First-principles data

Formula, Symmetry, Case, Functional, Remark, Result, experiment
tetragonal CeSnO4, No. 123, -1.5% biaxial strain in the (001) plane, r²SCAN, -, E(ε) − E(0) 8.111 meV atom⁻¹; average in-plane stress (tensile positive) -7.235 GPa, -
theta-alumina, -, "+2% biaxial strain in the (001) plane, other dimensions held", DFT-LDA, -, "theoretical direct gap E_g,dir 4.648 eV", unstrained Al2O3 (R-3c): band gap = 8.8 eV
tetragonal LaScIr, No. 129, -, PET-MAD-S 1.6 (machine-learned potential), doubtful: it relaxed to a cell whose proportions differ from the given one's by over 8%; without LO-TO splitting, ω_max(Γ) 252 cm-1, -
monoclinic OsRuAs4, No. 10, -, r²SCAN, doubtful, hole effective mass (harmonic mean over directions) 0.855 m_0, -
Tl2CaF4, I4/mmm, -, EV93, -, electron band mass 0.56 m_0, -
tetragonal Cs2BiOF5, No. 107, -, PBE0, -, theoretical band gap E_g 4.67 eV, -
monoclinic Sc2InGa2N5, No. 12, -, r²SCAN, -, calculated density 6.318 g/cm3; average distance from each atom to its closest neighbor 2.155 angstrom; lattice parameter a 10.29 angstrom; lattice parameter b 3.151 angstrom; length of lattice vector c 7.690 angstrom; conventional unit cell angle β 119.2 °, -
tetragonal LaMg2Cu2, No. 139, -, r²SCAN, -, lowest optical-branch frequency at the BZ center (negative for an imaginary mode) 101.0 cm-1, -
cubic CuPtSb, No. 216, -, HSE, -, theoretical band gap E_g 0.00 eV, -
orthorhombic La3Zn2Ga, No. 65, -, PET-OMat-S (machine-learned potential), -, bulk elastic modulus 46 GPa, -
tetragonal KAu2SbSe4, No. 121, -, BEEF-vdW, doubtful: it relaxed to a cell whose proportions differ from the given one's by over 8%, formation energy -0.27 eV per atom, -
Au2ZnGeTe4, I-4, -, HISS+SOC, doubtful: the gap is so narrow that the bands may be inverted, hole effective mass (harmonic mean over directions) 0.047 m_0, -
tetragonal BaRuAs, No. 129, -, SCAN, -, D(E) averaged from about 0.2 eV below to about 0.2 eV above E_F 0.605 states/eV per atom, -
orthorhombic MnAlPb, No. 62, -, HSEsol, -, theoretical band gap E_g 0.00 eV, -
cubic ScNi5, No. 216, -0.8% biaxial strain in the (111) plane, HSE, -, D(E) averaged from about 0.2 eV below to about 0.2 eV above E_F 0.721 states/eV per atom; E(ε) − E(0) 1.361 meV atom⁻¹; average in-plane stress (tensile positive) -2.466 GPa, -
tetragonal yttrium platinum borocarbide, No. 139, -, HSE, -, D(E) averaged from about 0.2 eV below to about 0.2 eV above E_F 0.285 states/eV per atom, -
orthorhombic BaCaZnBi2, No. 36, -, GGA-PBEsol, without LO-TO splitting, ω_max(Γ) 214 cm-1, -
rhombohedral Ta2PtAl3, No. 166, -, EAM (force field), doubtful: it relaxed to a cell whose proportions differ from the given one's by over 8%; without LO-TO splitting, ω_max(Γ) 432 cm-1, -
MgAg2PbSe4, I-42m, -, GGA-PBEsol, -, average volume per atom 27.5 Å3/atom, -
tetragonal Tl2CdZnF6, No. 123, -, HSE, -, "theoretical direct gap E_g,dir 5.173 eV", -
orthorhombic Ga2Al3P3As2, No. 44, -, PET-OMat-S (machine-learned potential), -, lowest optical-branch frequency at the BZ center (negative for an imaginary mode) 79.53 cm-1, -
tetragonal MgCdTe2, No. 115, "+2.4% biaxial strain in the (001) plane, other dimensions held", r²SCAN, -, theoretical band gap E_g 1.80 eV, -
tetragonal HfAu2Mg, No. 123, -, r²SCAN+SOC, -, average volume per atom 18.3 Å3/atom, -
trigonal Pt2In2Sn, No. 164, -, PET-MAD-S 1.6 (machine-learned potential), -, formation energy -0.49 eV per atom, -
Sc3NiCu2, Cmmm, -, DFT-LDA, -, D(E) averaged from about 0.2 eV below to about 0.2 eV above E_F 0.702 states/eV per atom, -
tetragonal magnesium boron nitride, No. 123, -, HSE, -, formation energy -0.85 eV per atom, -
2H-tungsten disulfide, No. 194, -, rev-vdW-DF2, -, lowest optical-branch frequency at the BZ center (negative for an imaginary mode) 26.01 cm-1; direction-averaged lattice contribution to the thermal conductivity at 300 K 121.0 W/m·K; lattice thermal conductivity κ_⊥ (normal to c) at 300 K 179.8 W/m·K; c-axis κ_lat at 300 K 3.309 W/m·K; mean κ_lat of the monoisotopic crystal at T = 300 K 166.4 W/m·K, "thermal conductivity = 53 W/(m K) (bilayer), thermal conductivity = 124 W/(m K) (in the basal plane, 295 K), thermal conductivity = 1.7 W/(m K) (along c, 295 K)"
tetragonal GeSiO4, No. 109, -, evGW@r²SCAN, -, theoretical band gap E_g 6.71 eV, -
rutile ruthenium dioxide, -, -1.5% biaxial strain in the (110) plane, HSE, without LO-TO splitting, ω_max(Γ) 761 cm-1, "unstrained RuO2 (rutile, P42/mnm): highest zone-centre phonon = 716 cm⁻¹ (single crystal, B2g, highest of Raman-active modes only, Raman scattering)"
HfTaMn2, P4/mmm, -, r²SCAN, -, average volume per atom 14.8 Å3/atom, -
InGa3Sb2As2, R3m, -, GGA-PBEsol, without LO-TO splitting, ω_max(Γ) 250 cm-1, -
SrAg5In, I-4m2, -, GGA-PBEsol, -, formation energy -0.20 eV per atom, -